First-principles data

## BaSrLaTaO₆ [#8]
HSE06 hybrid DFT results
density: 6.822 g/cm³
mean distance to the nearest neighbour: 2.154 Å
lattice constant a: 10.34 Å
lattice constant b: 6.035 Å
lattice constant c: 6.076 Å
β of the conventional cell: 124.7 °

## ferroelectric LiNbO3 [R3c], Ga substituting for Nb, 1 in 8
r²SCAN+rVV10 results
net spin moment of the cell: 2 μB
largest spin moment on one atom: 0.509 μB

## MoVS₃Se [#25]
PBEsol+DMFT results
largest lasting moment of a d shell in the paramagnet: 0.295 μB
largest instantaneous moment of a d shell: 1.806 μB

## LiCaMgSiN₃ [#12]
DD-r²SCANH results
computed band gap: 5.0 eV
experiment: LiCaMgSiN3 (C2/m): band gap = 4.6 eV (powder, doped, UV/vis reflectance edge)

## MnCo₂Ge [#225], Sn_Ge defect, substitution level 1/8
GGA-PBEsol results
density of states within about 0.4 eV of the Fermi level: 0.412 states/eV per atom
spin polarisation near the Fermi level: 61.53 %
net spin moment of the cell: 40.01 μB
largest spin moment on one atom: 3.034 μB

## RhCo3 [P4/mmm]
GGA-PBEsol results
elastic constant C13: 192.7 GPa
elastic constant C33: 299.3 GPa
elastic constant C44: 166.2 GPa
largest spin moment on one atom: 1.682 μB
Poisson's ratio (Hill average): 0.289
longitudinal speed of sound in a polycrystal: 6.142 km/s

## CrSnO₂ [#166]
r²SCAN+rVV10 results
density of states within about 0.4 eV of the Fermi level: 0.116 states/eV per atom
spin polarisation near the Fermi level: -0.23 %
largest spin moment on one atom: 2.627 μB

## MgRh₂Si(110) slab [#225], t_film = 8.4 Å
r2SCAN meta-GGA results
surface energy: 1.5 J/m2

## Hf₃PtS₈, neutral V_S defect (site 4 of 4) in a sheet, relative to the pure elements, supercell of 36 atoms
GGA-PBEsol results
formation energy: 1.7 eV

## lithium yttrium tungstate [#13]
r²SCAN+D3(BJ) results
computed widest gap near the Fermi level: 4.050 eV
computed gap between filled and empty levels: 4.050 eV

## lead metastannate [#167]
HISS results
computed band gap: 3.7 eV
experiment: PbSnO3 (Fd-3m): band gap = 2.8 eV (powder, UV-vis diffuse reflectance)

## MnFeRh4Al2 [P4/mmm], neutral Rh vacancy, 32-atom cell
GGA-PBEsol results
mean outward shift of the defect site's first shell of neighbours: -0.090 Å
largest shift of a host atom: 0.111 Å

## BaLa₂Te₄ [#63], Sb_Te defect (next to 2 Ba and 2 La), substitution level 1/16
GGA-PBEsol results
substitution energy: 2.3 eV

## WRh₃(001) slab [#59], t_film = 14.2 Å
rev-vdW-DF2 results
density of states within about 0.2 eV of the Fermi level: 0.991 states/eV per atom

## Sc₃Si₅ [#189]
HSE06 hybrid DFT results
density of states within about 0.4 eV of the Fermi level: 0.274 states/eV per atom

## CoPtNi₂Si₅(112̄0) slab [#156], t_film = 7.5 Å
HSE06 hybrid DFT results
remark: doubtful: it includes the strain energy of another functional's geometry
surface energy: 1.6 J/m2

## Ag2InGaSe2Te2 [C2]
HSE06 hybrid DFT results
computed smallest direct gap: 1.132 eV

## K₂CoSnO₄ [#82], neutral V_K defect (site 2 of 2), relative to the pure elements, supercell of 32 atoms
r2SCAN meta-GGA results
formation energy: 2.5 eV

## spinel magnesium gallate [#227]
r2SCAN meta-GGA results
formation energy: -2.4 eV/atom

## red lead (Pb₃O₄), Mn_Pb defect (3-fold site), substitution level 1/12
HSE06 hybrid DFT results
remark: doubtful: the moment doesn't fit the electron count, so bands are partly filled on this k-mesh
computed widest gap near the Fermi level: 1.766 eV
computed gap between filled and empty levels: 0.000 eV
net spin moment of the cell: 3.999 μB
largest spin moment on one atom: 3.669 μB
experiment: undoped Pb3O4 (red lead, P42/mbc): band gap = 2.14 eV

## Ag₆Cu [#148]
MGGAC results
density of states within about 0.4 eV of the Fermi level: 0.263 states/eV per atom

## Ga₅Sb₂AsSe₃ [#25]
r2SCAN meta-GGA results
formation energy: -0.4 eV/atom

## In₂GaAl₂As₅(100) slab [#5], t_film = 18.5 Å
DFT-LDA results
remark: doubtful: it includes the strain energy of another functional's geometry
surface energy: 1.1 J/m2

## YPdGa₂(010) slab [#63], t_film = 5.0 Å
HSE06 hybrid DFT results
computed band gap: 0.0 eV

## strontium orthostannate [#138], K_Sr defect, substitution level 1/8
HSE06 hybrid DFT results
computed widest gap near the Fermi level: 3.761 eV
computed gap between filled and empty levels: 0.059 eV
net spin moment of the cell: 1 μB
largest spin moment on one atom: 0.369 μB
experiment: undoped Sr2SnO4 (Cmce): optical gap = 4.6 eV (roughly, at an unstated temperature, by optical absorption)

## Sc4Rh2PtGa [R-3m], Zn substituting for Ga, 1 in 4
r²SCAN+SOC results
remark: doubtful: it includes the strain energy of another functional's geometry
substitution energy: 0.4 eV

## NpCu2Ge2 [I4/mmm], Mn substituting for Cu, 1 in 10
GGA-PBEsol results
lattice constant a: 4.000 Å
lattice constant c: 10.21 Å
mean distance from the doped site to its 4 nearest neighbours: 2.389 Å
change in volume per atom: 0.129 %

## Zn₅CdBe₂S₄Te₄ [#8]
PET-OMAD-S+D3(BJ) (machine-learned potential) results
shear modulus (Hill average): 27.77 GPa
Young's modulus (Hill average): 72.86 GPa
highest zone-centre vibration of the computed cell: 559.3 cm⁻¹
energy of mixing from Cd3BeS2Te2 and Zn3BeS2Te2 in the Pm structure: -0.388 meV/atom
Poisson's ratio (Hill average): 0.312
longitudinal speed of sound in a polycrystal: 4.426 km/s

## Ta₄CuGa [#124], neutral Cu_Ga defect, relative to the pure elements, supercell of 24 atoms
MACE-MPA-0 (machine-learned potential) results
formation energy: 1.0 eV

## Fr2PdH6 [Fm-3m]
HISS+SOC results
computed smallest direct gap: 4.666 eV
hole mass (harmonic mean over directions): 1.285 m_e

## La₂GaAl₅ [#38], Si_Ga defect, substitution level 1/4
GGA-PBEsol results
density of states within about 0.4 eV of the Fermi level: 0.335 states/eV per atom

## SrCaSeS₃ [#39]
SevenNet-l3i5 (machine-learned potential) results
transverse speed of sound in a polycrystal: 2.542 km/s
elastic Debye temperature: 294.2 K